ErCsSe4 [P4/nbm], +1.6% uniaxial deformation along [001], cell otherwise fixed | DFT (PBEsol) (remark: not the ground state) | mean distance to the nearest neighbour 2.710 Å | shortest distance from Er to its first shell of neighbours 2.949 Å | longest distance from Er to its first shell of neighbours 2.949 Å
InGaAl2N4 [Pm] | SCAN | hole mass (harmonic mean over directions) 0.606 m_e
Co2RuSi6 [P-3m1] | DFT (PBE) | volume 13.6 Å³ per atom
OsRuAs4 [P2/m], +1.5% uniaxial strain along [001], other dimensions held | DFT (PBE) | lowest optical phonon at the zone centre (negative if imaginary) 128.3 cm⁻¹
Pb2HfTiO6 [R3m] | DFT (PBEsol) (remark: doubtful) | shortest distance from Pb to another atom 2.451 Å
Ga2InScO6 [R3] | DFT (PBE) (remark: doubtful: it includes the strain energy of another functional's geometry) | formation energy -2.13 eV per atom
Cr3Se4, 2D sheet, -1% uniaxial strain along the shortest lattice vector | PW91 | density of states within about 0.2 eV of the Fermi level 0.476 states/eV per atom | spin polarisation near the Fermi level 91.89 % | largest spin moment on one atom 3.343 μB
1T-hafnium(IV) sulfide [P-3m1], +1.5% shear deformation between [1-100] and [0001] | PBE+D3(BJ) | lowest optical phonon at the zone centre (negative if imaginary) 151.1 cm⁻¹ | mean electronic relative permittivity 9.037 | long-wavelength refractive index (mean over directions) 3.006 [measured: unstrained HfS2 (CdI2 type, P-3m1): electronic permittivity 5.3 (in the basal plane, 298 K, infrared reflectance); unstrained HfS2 (P-3m1): refractive index 2.49]
TaTiSr2O6 [P4/mmm] | PET-OMat-S (machine-learned potential) | volume 13.0 Å³ per atom
NbZrSi2 [Pm] | MACE-MPA-0 (machine-learned potential) | formation energy -0.75 eV per atom
rhombohedral elemental antimony [R-3m] | revPBE+D3(BJ) (remark: doubtful) | density of states within about 0.2 eV of the Fermi level 0.103 states/eV per atom
nantokite (copper monochloride) | PBEsol+D3(BJ) | calculated band gap 0.59 eV [measured: optical gap 3.2 eV (Z3 exciton absorption)]
Si2GeO6 [C222] | HSE06@PBE | calculated band gap 6.66 eV
Ge2SSe [P4/mmm] | DFT (r2SCAN) (remark: doubtful) | lowest optical phonon at the zone centre (negative if imaginary) -152.9 cm⁻¹
orthorhombic tridymite (silicon(IV) oxide) [C2221], +4.5% uniaxial deformation along [010] | DFT (PBEsol) | volume 15.7 Å³ per atom [measured: unstrained SiO2 (C2221): volume 15.08 Å³/atom (diffraction)]
NbZrN2 [P4/mmm] | DFT (PBE) | lattice constant a 3.187 Å | lattice constant c 4.509 Å | density 7.692 g/cm³ | mean distance to the nearest neighbour 2.254 Å | shortest distance from Zr to its first shell of neighbours 2.254 Å | longest distance from Zr to its first shell of neighbours 2.254 Å